Computed values

HfTi₂Te₆ in P3̄1m, P3̄1m-type order, 33% pairs of dissimilar atoms by r2SCAN+D3(BJ) => computed band gap 0.00 eV
MoPd₃ in R3̄m by r2SCAN+rVV10 => N(E) within ~0.2 eV of EF 1.021 states/eV per atom, Fermi-surface average of vF 3.847 10⁵ m/s
CsClF₆ in R3̄m by DFT-HSE06 => computed smallest direct gap 4.690 eV, median of the optical transition energies 9.047 eV
GdFeO3-type SRO by PBEsol+DMFT => highest long-lived on-site d-electron moment in the paramagnetic (PM) phase 1.180 Bohr magnetons, highest instantaneous on-site magnetic moment of the d electrons 1.844 Bohr magnetons, m*/m_band 2.486
Ta₃Pd in Cmmm by DFT-HSE06 (remark: without LO-TO splitting) => top zone-centre optical mode 177 1/cm
NbZrW₂C₄ in P2/m by DFT-PBEsol => lowest zone-centre optic mode frequency (negative when imaginary) -77.08 1/cm
Ca₅P₈ in C2/m by DFT-r2SCAN => reciprocal of the direction-averaged inverse hole effective mass 0.649 m0
Cu7Pb in I4/mmm, on the lattice of Fe7Pb by EAM (force field) => bulk modulus K 137 GPa
Mg₂Ga₂O₅ in P6₃/mmc, constrained to the Mg₂In₂O₅ lattice by HSE06+BSE => median of the optical transition energies 6.351 eV
ordered CdS₀.₂₅Se₀.₇₅ in Pmm2 by DFT-HSE06 => bulk modulus K 52 GPa
CBr₃F₃Ge in C2/m, pressure: 1 GPa by HSE06+D3 => conduction-band effective mass 1.52 m0
Sb₂RuTiO₆ in C2/m by DFT-PBEsol => lowest zone-centre optic mode frequency (negative when imaginary) -402.6 1/cm
Hg₂Zn₅S₇ in R3m by HISS => computed smallest direct gap 1.829 eV, reciprocal of the direction-averaged inverse hole effective mass 0.542 m0
TiFe₄In in F4̄3m, under biaxial strain of +0.8% in the (111) plane by DFT (LDA) (remark: doubtful) => volume 12.4 Å^3/atom
UIr₃B₂ in P6/mmm, ε = +1.5% along [0001], all other strain components zero by DFT-r2SCAN (remark: doubtful) => lowest zone-centre optic mode frequency (negative when imaginary) 55.40 1/cm
KSbTe₂ in R3m, constrained to the RbSbTe₂ lattice by DFT-r2SCAN => Voigt–Reuss–Hill shear modulus 13.61 GPa, Hill Young's modulus EH 33.92 GPa, elastic stiffness c11 44.81 GPa, elastic stiffness c12 13.14 GPa, elastic stiffness c13 10.98 GPa
CaPdAl₂Ge in I4mm by SevenNet-0 (machine-learned potential) => ΔHf -0.67 eV per atom
La₂Ir₄GaSn₃ in P4̄m2 by DFT-PBEsol (remark: without LO-TO splitting) => top zone-centre optical mode 229 1/cm
MgCd₂Zn₄Te₇ in R3m, under biaxial strain of +1.5% in the (0001) plane by DFT-r2SCAN => volume 31.8 Å^3/atom
KScTe₂ in R3̄m by DFT-r2SCAN => elastic stiffness c13 19.35 GPa, elastic stiffness c33 55.32 GPa, elastic stiffness c44 21.89 GPa, isotropic Poisson ratio (VRH) 0.240, longitudinal wave velocity of the polycrystalline aggregate 3.760 km s⁻¹, polycrystalline transverse sound velocity 2.199 km s⁻¹
BaPd₅ in P6/mmm, constrained to the BaAu₅ lattice by LAK => N(E) within ~0.2 eV of EF 1.020 states/eV per atom
C₁₀H₁₆N₄O₄ in P2₁/c by r2SCAN+D3(BJ) => volume 9.1 Å^3/atom; vs expt.: volume 9.47 Å³/atom (100 K, diffraction)
cubic silver orthophosphate, under biaxial strain of +1.5% in the (001) plane by DFT-HSE06 => volume 14.1 Å^3/atom; vs expt.: unstrained Ag3PO4 (P-43n): volume 13.68 Å³/atom (diffraction)
AgMgPS₂O₂ in C2 by DFT-r2SCAN => ΔHf -1.47 eV per atom
AuZnAs in P4̄2m by SCAN+rVV10 (remark: doubtful: it includes the strain energy of another functional's geometry) => energy relative to the F4̄3m ordering 25.64 meV atom⁻¹
MgMo₅S₈ in F4̄3m, constrained to the MgMo₅Se₈ lattice by DFT-PBEsol => isotropic Poisson ratio (VRH) 0.249, longitudinal wave velocity of the polycrystalline aggregate 4.989 km s⁻¹, polycrystalline transverse sound velocity 2.885 km s⁻¹, Debye temperature ΘD from the average sound velocity 345.1 K
ordered LiTaSe₀.₅Te₁.₅ in P3m1 by DFT-HSE06 => conduction-band effective mass 0.40 m0
Ag₂Zn₃Al₃ in R32 by vdW-DF-cx (remark: doubtful) => N(E) within ~0.2 eV of EF 0.179 states/eV per atom
Co2PdNi9 in P4/mmm by DFT-PBEsol => volume 10.8 Å^3/atom
Hf₂AlSi₂ in Immm by SCAN+rVV10 => N(E) within ~0.2 eV of EF 0.386 states/eV per atom
Mg4Te2I3Br in Cm by HSE06+D3(BJ) => volume 28.5 Å^3/atom
Li₉Mg₂CdO₃ in P3̄m1 by MACE-MPA-0 (machine-learned potential) (remark: without LO-TO splitting) => top zone-centre optical mode 459 1/cm